SnCd3SSe3 (R3m), at 1.5 GPa | r2SCAN (remark: without LO-TO splitting) | highest optical phonon frequency at Γ 229 cm^-1
Cd<sub>2</sub>SiGePAs<sub>3</sub> (No. 1) | PBEsol (remark: without LO-TO splitting) | highest optical phonon frequency at Γ 436 cm^-1
TaMo<sub>8</sub> (No. 139), 1.5 GPa | PBEsol (remark: without LO-TO splitting) | highest optical phonon frequency at Γ 277 cm^-1
Pb₂Ge₂SeSTe₂ (#6) | r2SCAN (remark: doubtful: the cells may differ in a second way, such as a distortion that only some of them made, so their differences needn't come from the stated change; without LO-TO splitting) | highest optical phonon frequency at Γ 243 cm^-1
CaPb<sub>2</sub>Br<sub>6</sub> (No. 166) | rVV10 (remark: without LO-TO splitting) | highest optical phonon frequency at Γ 214 cm^-1
Zr<sub>4</sub>CN<sub>3</sub> (No. 166), applied [0001]–[1-100] shear of +3% | r2SCAN (remark: without LO-TO splitting) | highest optical phonon frequency at Γ 606 cm^-1
elpasolite caesium silver indium chloride | PBEsol (remark: without LO-TO splitting) | highest optical phonon frequency at Γ 276 cm^-1; vs experiment: highest zone-centre phonon = 298 cm⁻¹ (powder, Raman spectroscopy)
InGa<sub>2</sub>As<sub>3</sub> (No. 36) | r2SCAN (remark: without LO-TO splitting) | highest optical phonon frequency at Γ 264 cm^-1
GaB4As4Sb (Imm2) | PET-MAD-S 1.6 (machine-learned potential) (remark: without LO-TO splitting) | highest optical phonon frequency at Γ 682 cm^-1
YScIn<sub>2</sub>N<sub>4</sub> (No. 166) | r2SCAN (remark: without LO-TO splitting) | highest optical phonon frequency at Γ 596 cm^-1
SrLa<sub>2</sub>S<sub>2</sub>H<sub>4</sub> (No. 139), in the SrAc<sub>2</sub>S<sub>2</sub>H<sub>4</sub> lattice | SevenNet-0 (machine-learned potential) (remark: without LO-TO splitting) | highest optical phonon frequency at Γ 864 cm^-1
KNaZnTe<sub>2</sub> (No. 119) | PET-OMat-S (machine-learned potential) (remark: without LO-TO splitting) | highest optical phonon frequency at Γ 226 cm^-1